Computed values

PBE+U gives InCo7O12 in Im-3 a volume of 9.2 Å³ per atom.
PBE predicts that zirconium(III) nitride in #194 has a volume of 12.1 Å³ per atom. Measurements on ZrN (Fm-3m) find a volume of 11.99 Å³/atom (diffraction).